At the AMSET without the carriers' screening of phonons (r2SCAN's bands fitted to HSE06's, with spin-orbit coupling) level, Cu2TiTe3 (copper titanium telluride) in Imm2, orthorhombic (temperature: 600, bands: hse06, carriers: holes, doping: 19) shows a relative contribution of polar optical phonons to hole scattering in the pure crystal at 600 K of 60 %, a polar optical phonon scattering rate of holes in the pure crystal at 600 K of 15.3 per ps and a p-type Seebeck coefficient S (10¹⁹ cm⁻³, 600 K, AMSET) of 352 uV/K.
According to DFT (r2SCAN), Ag2Cr2O7 (silver chromium oxide) in P-1, triclinic has an average volume per atom of 13 Å^3/atom. Measurements on it find a volume of 13.74 Å³/atom (diffraction).
At the r2SCAN+rVV10 level, intermetallic U8VMo2Tc in Imm2, orthorhombic shows a density of 17.81 g cm⁻³, an energy relative to the most stable decomposition products of 43 meV atom⁻¹, a cohesive energy of 6.00 eV/atom and a density of states at the Fermi energy of 1.30 per eV per atom.
According to r2SCAN+U, Ni2FeF6 in P21/c has a magnetic moment of 0.0 μB per atom.
According to DFT (r2SCAN), Ni3P (nickel phosphide) in P-3c1, trigonal has a magnetic moment of 0.0 μB per atom.
According to AMSET without the carriers' screening of phonons (r2SCAN's bands fitted to HSE06's, with spin-orbit coupling), BaHfTe3 (barium hafnium telluride) in Pnma, orthorhombic (temperature: 600, bands: hse06, carriers: electrons, doping: 19) has an n-type Seebeck coefficient S (10¹⁹ cm⁻³, 600 K, AMSET) of -398 uV/K, an n-type PF_max at 600 K calculated with AMSET of 19.4 μW/(cm K²), a maximum n-type power factor along the best axis at 600 K (AMSET) of 23.8 μW/(cm K²), an AMSET n-type PF_best/PF_worst at 600 K and the optimal doping for the best axis of 1.7 and a maximum figure of merit zT under electron doping at 600 K using an assumed lattice thermal conductivity of 0.77.
According to DFT (r2SCAN), Sc2MgB6 in Pmma has a r2SCAN square-wire resistivity ρ (w = 8 nm, T = 300 K, any SOC correction included) of 19.1 micro-ohm cm, a τ_Drude (300 K, r2SCAN, SOC-corrected where applicable) of 16.8 fs, a ρph(77 K) from Ziman's formula (r2SCAN, with any SOC correction) of 0.43 micro-ohm cm, an unscreened free-carrier plasma energy (r2SCAN meta-GGA, any SOC correction included) of 4.07 eV, a phonon-limited (1/ρ)(dρ/dT) at room temperature of 0.573 % per K and a resistivity anisotropy ρ_max/ρ_min (r2SCAN, with any spin-orbit correction) of 2.64.
According to r2SCAN, from the Fermi surface, Mo2N in I41/amd has a direction-averaged plasma frequency of 5.25 eV.